Computed values

formula & space group & case & experiment & method & remark & result \\
\hline
ordered W$_{0.25}$Mo$_{0.75}$SeTe & P3m1, No. 156 & - & - & HSE06 & - & calculated E$_{g}$ 0.76 eV \\
CaNb2O6 & C2/m & -1% biaxial strain in the (001) plane & unstrained CaNb2O6 (Pbcn): highest zone-centre phonon 904 cm⁻¹ (powder, FT-Raman at room temperature) & PBEsol & without LO-TO splitting & maximum zone-center phonon frequency (no LO-TO splitting) 848 cm^-1 \\